Computed values

monoclinic MnO [C2/m, monoclinic]; PBE; volume per atom 10.6 A^3/atom [lab value: MnO (Fm-3m): volume 10.99 Å³/atom (diffraction)]